DFT results

Crystal, Symmetry, Functional, Remark, Result, experiment
hafnium diphosphide, "P6/mmm, No. 191", MACE-MPA-0 (machine-learned potential), -, formation energy -0.23 eV atom⁻¹, -
Pt2In3, "P-3m1, No. 164", PBEsol, -, intrinsic resistivity at 300 K 9.8 uOhm cm, -
In2BAs3, "I-4m2, No. 119", PBE, doubtful, electronic density of states near the Fermi level (within about 0.2 eV) 0.062 states/eV per atom, -
face-centered cubic gold, -, PBEsol, -, V/N 16.9 Å3/atom, "volume 16.88 Å³/atom (293 K, diffraction)"